tetragonal Ti5Ru3 [P4/mmm] was studied in AM05, where its D(E) averaged from about 0.2 eV below to about 0.2 eV above EF equals 0.699 states/eV per atom.
Within HSE06, CuHg2GaSe3S [Cm] is found to have a formation energy of -0.46 eV atom⁻¹.
Within PBEsol+U, monoclinic Li4TiSnN4 [C2/m] (remark: doubtful: the cell and its end members may not have kept one structure) is found to have an energy of mixing ΔE_mix (reference states: Li2TiN2 and Li2SnN2, both in space group P-3m1) of 47.68 meV atom⁻¹.
rhombohedral CuHfAs2 [R-3m] was studied in SevenNet-l3i5 (machine-learned potential) (remark: doubtful: it relaxed to a cell whose proportions differ from the given one's by over 8%; without LO-TO splitting), where its maximum zone-center phonon frequency (no LO-TO splitting) equals 212 cm-1.
tetragonal BaNbNO2 [P4mm] was studied in LDA, where its theoretical direct band gap equals 1.708 eV.
cubic KBaTi2O6 [Fm-3m] was studied in PET-OMat-S (machine-learned potential), where its mean atomic volume equals 12.8 Å^3/atom.
Within LDA, rhombohedral Sn2Ge2SSe3 [R3m] is found to have a theoretical direct band gap of 0.357 eV.
tetragonal BeCdGe2P4 [I-4] was studied in TM, where its mean atomic volume equals 19.5 Å^3/atom.
hexagonal MgZnSSe [P63mc] was studied in PET-MAD-S 1.6 (machine-learned potential), where its mean phonon thermal conductivity κph at a temperature of 300 K equals 15.27 W/mK, its κL perpendicular to c at room temperature equals 17.68 W/mK, its lattice thermal conductivity κL along c at room temperature equals 10.45 W/mK and its κl,avg (300 K, no isotope scattering) equals 16.09 W/mK.
orthorhombic tin monoxide (SnO) [Pmn21] (+1.5% shear strain between [100] and [010]) was studied in HSE06, where its theoretical bandgap energy equals 2.08 eV. As measured, unstrained SnO (P4/nmm) has a band gap of 0.7 eV.
Within mBEEF, cubic Ni4InGe3 [Im-3m] is found to have a mean atomic volume of 13.1 Å^3/atom.
Within r²SCAN, CrB-type vanadium monoboride (-1.6% uniaxial strain along [010]) (remark: without LO-TO splitting) is found to have a maximum zone-center phonon frequency (no LO-TO splitting) of 791 cm-1.